With HSE06 hybrid DFT, we obtain for a neutral Zn-on-Mg antisite (ZnMg) in MgIrZn (space group C2/m) (36-atom cell, chemical potentials of the pure elements) (remark: doubtful: it includes the strain energy of another functional's geometry) a defect formation energy of 0.70 eV.
With RS-DDH, we obtain for K₅AuI₄ (space group I4/mmm) a calculated widest gap near the Fermi level of 4.598 eV and a calculated gap between filled and empty levels of 4.598 eV.
With WC, we obtain for ZnCdSn2Sb4 (space group I-4) an energy of formation of -0.01 eV per atom.
Calculations on a neutral Se-on-Sn antisite (site 1 of 3) in Sn5TeSe5 (space group P-1) (33-atom cell, from the pure elements) with r2SCAN+SOC (remark: doubtful: it includes the strain energy of another functional's geometry) yield a defect formation energy of 1.05 eV.
With DFT (PBEsol), we obtain for Mg substituting for Ni (MgNi) in gamma′-Ni₃Al (1 out of 24) a substitution energy of 0.63 eV.
With DFT (PBEsol), we obtain for Cs₂LiAgBr₄ (space group P4mm) an energy of formation of -1.49 eV per atom.
With r2SCAN+D3(BJ)-ATM, we obtain for an ultrathin sheet of GaBNP (space group C2/m) (2L) an electron affinity of 3.90 eV.
Calculations on Ca substituting for Nb (CaNb) in L21 NbRu₂Al (1 out of 8) with r2SCAN+SOC yield a substitution energy of 3.31 eV.
With r2SCAN meta-GGA, we obtain for the (1 1 0) facet of Sr₄CaTe₅ (space group I4/mmm) (13.1 Å thick film) an electron affinity of 2.49 eV.
With r2SCAN meta-GGA, we obtain for Te substituting for Se (TeSe) (next to 2 Mo and 1 Sn) in a sheet of SnMoSe₄ (1 out of 24) a calculated gap between filled and empty levels of 0.000 eV.
With DFT (PBEsol), we obtain for the (112̄0) facet of La₃GeS₂ (space group P3̄m1) (4.2 Å thick film) (remark: doubtful) a density of states within about 0.2 eV of the Fermi level of 0.473 states/eV per atom.
Calculations on SnSi₇GeC (space group Cm) with r2SCAN meta-GGA yield a bulk modulus of 95 GPa.
Calculations on a neutral P vacancy in Ge3P4 (space group P-43m) (28-atom cell, Ge-rich) with SG4 (remark: doubtful: it includes the strain energy of another functional's geometry) yield a defect formation energy of 1.77 eV.
With DFT-LDA, we obtain for O substituting for F in MnTiF6 (space group Fm-3m) (1 in 24) a net spin moment of the cell of 19 μB and a largest spin moment on one atom of 4.502 μB.
With HSE06 hybrid DFT, we obtain for ZrRuRhGa (space group F-43m) a density of states within about 0.2 eV of the Fermi level of 0.046 states/eV per atom.
With rVV10, we obtain for HfZr₂S₂Te₂Se₂ (space group Cm) a density of states within about 0.4 eV of the Fermi level of 0.230 states/eV per atom and an energy of mixing from HfZr2S2Se4 and HfZr2S2Te4 in the Cm structure of 3.446 meV/atom.
With DFT (PBEsol), we obtain for W₇Ag (space group Cmmm) a density of states within about 0.2 eV of the Fermi level of 0.488 states/eV per atom.
Calculations on Ba₂Au₂Sn (space group C2/m) with r2SCAN meta-GGA yield a lattice constant a of 8.136 Å, a lattice constant b of 9.611 Å, a lattice constant c of 4.854 Å, a density of 8.582 g/cm³, a mean distance to the nearest neighbour of 3.111 Å and a mean distance from Ba to its 15 nearest neighbours of 3.745 Å.
With r2SCAN+D3(BJ)-ATM+SOC, we obtain for BaIrGa2 (space group P63/mmc) a density of states within about 0.2 eV of the Fermi level of 0.684 states/eV per atom.
In experiments on FePd3 (Pm-3m), the formation enthalpy is -63.99 kJ/mol (high-temperature direct synthesis calorimetry). Calculations on FePd₃ (space group I4/mmm) with HSE06 hybrid DFT (remark: doubtful: it includes the strain energy of another functional's geometry) yield an energy of formation of -0.35 eV per atom.
With HSE06 hybrid DFT, we obtain for the neutral O self-interstitial (Oᵢ) in KSO₄ (space group P1̄) (24-atom host supercell) (remark: doubtful: it relaxed to a cell whose proportions differ from the given one's by over 8%) a calculated widest gap near the Fermi level of 6.870 eV and a calculated gap between filled and empty levels of 6.870 eV.
With r2SCAN+rVV10, we obtain for a neutral Mo vacancy (site 2 of 2) in Rb2Mo3As3 (space group P-6m2) (32-atom cell, from the pure elements) (remark: doubtful: it includes the strain energy of another functional's geometry) a defect formation energy of 2.07 eV.
Calculations on P substituting for N (P_N) in V₃Ga₂N (space group P4₁32) (1 out of 4) with r2SCAN-L (remark: doubtful: it includes the strain energy of another functional's geometry) yield a substitution energy of 1.73 eV.
With HISS, we obtain for the (010) surface of Bi2O3 (space group Pbcn) (5.2 Å film) an ionization potential of 6.09 eV.